DFT results

## NbTa₂Si₆ [C222]
PBE results
lattice constant a: 4.810 Å
lattice constant b: 8.335 Å
lattice constant c: 6.606 Å
density: 7.816 g/cm³
mean distance to the nearest neighbour: 2.585 Å
shortest distance from Si to its first shell of neighbours: 2.569 Å

## NbVO5 [Cc]
PBE results
lattice constant a: 12.44 Å
lattice constant b: 4.841 Å
lattice constant c: 5.589 Å
density: 4.553 g/cm³
mean distance to the nearest neighbour: 1.785 Å
β of the conventional cell: 103.9 °

## MoTa₆ [C2/m], under uniaxial strain of +1% in the [010] direction
PBEsol results
lattice constant a: 10.27 Å
lattice constant b: 3.275 Å
lattice constant c: 7.289 Å
density: 16.18 g/cm³
mean distance to the nearest neighbour: 2.774 Å
shortest distance from Mo to its first shell of neighbours: 2.752 Å

## Hf2TiNb4N7 [Imm2]
PBEsol results
lattice constant a: 3.086 Å
lattice constant b: 4.393 Å
lattice constant c: 21.91 Å
density: 9.777 g/cm³
mean distance to the nearest neighbour: 2.169 Å
shortest distance from Hf to its first shell of neighbours: 2.171 Å

## Al₆Ni [R3̄m], -3.6% (0001) biaxial strain
PBEsol results
lattice constant a: 2.714 Å
lattice constant c: 47.28 Å
density: 3.645 g/cm³
mean distance to the nearest neighbour: 2.602 Å
shortest distance from Al to its first shell of neighbours: 2.453 Å
longest distance from Al to its first shell of neighbours: 2.881 Å

## GaInHgTe₄ [I4̄], +2.25% (001) biaxial strain
PBE results
lattice constant a: 6.559 Å
lattice constant c: 11.91 Å
density: 5.806 g/cm³
mean distance to the nearest neighbour: 2.732 Å
shortest distance from Ga to its first shell of neighbours: 2.674 Å
longest distance from Ga to its first shell of neighbours: 2.674 Å

## YVCoAu [Amm2]
PBE results
lattice constant a: 4.445 Å
lattice constant b: 3.267 Å
lattice constant c: 10.65 Å
density: 8.501 g/cm³
mean distance to the nearest neighbour: 2.493 Å

## Cd3S2Te [C2/m]
PBEsol results
lattice constant a: 17.41 Å
lattice constant b: 3.914 Å
lattice constant c: 8.049 Å
density: 6.570 g/cm³
mean distance to the nearest neighbour: 2.691 Å
β of the conventional cell: 102.7 °

## DyBaSrSbO₆ [F4̄3m]
PBE results
lattice constant a: 8.465 Å
density: 6.627 g/cm³
mean distance to the nearest neighbour: 2.227 Å

## M'-YTaO4 [P2/c], +2% biaxial strain in the (100) plane
PBEsol results
lattice constant a: 5.038 Å
lattice constant b: 5.530 Å
lattice constant c: 5.392 Å
density: 7.434 g/cm³
mean distance to the nearest neighbour: 1.984 Å
shortest distance from O to its first shell of neighbours: 1.878 Å
expt.: YTaO4 (M' monoclinic, P2/c): density = 7.55 g/cm³ (lightly doped phosphor); YTaO4 (P2/c): a = 5.11, c = 5.292 Å (XRD, on the paper's own axes)

## Hf₂SrBaO₆ [P4/mmm], P4/mmm site ordering, fraction of unlike pairs = 33%
PBEsol results
lattice constant a: 4.125 Å
lattice constant c: 8.249 Å
density: 8.020 g/cm³
mean distance to the nearest neighbour: 2.224 Å

## SnCs₂Br₃I₃ [R3m], -2% (112̄0) biaxial strain
r2SCAN results
lattice constant a: 8.078 Å
lattice constant c: 19.27 Å
density: 4.521 g/cm³
mean distance to the nearest neighbour: 3.005 Å
shortest distance from Br to its first shell of neighbours: 2.636 Å
longest distance from Br to its first shell of neighbours: 2.640 Å

## Co₇Ir₃ [P3m1], +0.5% (0001) biaxial strain
PBEsol results
lattice constant a: 2.613 Å
lattice constant c: 20.09 Å
density: 13.83 g/cm³
mean distance to the nearest neighbour: 2.477 Å
shortest distance from Co to its first shell of neighbours: 2.421 Å
longest distance from Co to its first shell of neighbours: 2.613 Å

## CuSbF₄ [Cmmm], 12 GPa
PBEsol results
lattice constant a: 6.580 Å
lattice constant c: 3.732 Å
density: 5.609 g/cm³
mean distance to the nearest neighbour: 2.002 Å
longest distance from Cu to its first shell of neighbours: 2.220 Å
change in volume: -12.52 %

## Cd4S3Te [Amm2]
PBE results
lattice constant a: 4.319 Å
lattice constant b: 8.646 Å
lattice constant c: 12.19 Å
density: 4.912 g/cm³
mean distance to the nearest neighbour: 2.607 Å
shortest distance from S to its first shell of neighbours: 2.558 Å

## Ti₂CN [P3m1]
PBE results
lattice constant a: 3.036 Å
lattice constant c: 14.88 Å
density: 5.105 g/cm³
mean distance to the nearest neighbour: 2.133 Å
shortest distance from Ti to its first shell of neighbours: 2.120 Å
longest distance from Ti to its first shell of neighbours: 2.175 Å

## TiWTa₂Si₄ [Pmm2]
r2SCAN results
lattice constant a: 3.031 Å
lattice constant b: 7.970 Å
lattice constant c: 5.069 Å
density: 9.574 g/cm³
mean distance to the nearest neighbour: 2.612 Å

## Zr₂HfBa₃O₉ [Cmmm]
PBEsol results
lattice constant a: 5.909 Å
lattice constant b: 17.73 Å
lattice constant c: 4.178 Å
density: 6.956 g/cm³
mean distance to the nearest neighbour: 2.257 Å
shortest distance from O to its first shell of neighbours: 2.075 Å

## Ru₂Cl₅Br [Amm2]
PBE+D3(BJ) results
lattice constant a: 5.654 Å
lattice constant b: 10.53 Å
lattice constant c: 6.198 Å
density: 4.134 g/cm³
mean distance to the nearest neighbour: 2.372 Å
shortest distance from Br to its first shell of neighbours: 2.482 Å

## GeBiSbTe₄, two-dimensional structure
PBEsol results
lattice constant a: 4.226 Å
mean distance to the nearest neighbour: 2.971 Å
height between the outermost atoms: 11.04 Å

## VNbTi₂N₄ [Pmmm], -2% (001) biaxial strain
r2SCAN results
lattice constant a: 2.941 Å
lattice constant b: 4.184 Å
lattice constant c: 6.119 Å
density: 6.518 g/cm³
mean distance to the nearest neighbour: 2.076 Å
shortest distance from N to its first shell of neighbours: 2.066 Å

## Sn₄Ni₆PtTb₂ [R3̄m]
PBE results
lattice constant a: 4.339 Å
lattice constant c: 42.87 Å

## PtNi₂Cu₅ [Pm], 6 GPa
PBEsol results
lattice constant a: 4.338 Å
lattice constant b: 4.132 Å
lattice constant c: 5.041 Å
density: 11.58 g/cm³
mean distance to the nearest neighbour: 2.458 Å
mean distance from the Cu site to its 12 nearest neighbours: 2.520 Å

## Cs4LiAgV2O8 [Cm], -3% uniaxial strain along [100]
PBEsol results
lattice constant a: 12.00 Å
lattice constant b: 6.047 Å
lattice constant c: 8.438 Å
density: 4.754 g/cm³
mean distance to the nearest neighbour: 2.083 Å
shortest distance from Li to its first shell of neighbours: 1.932 Å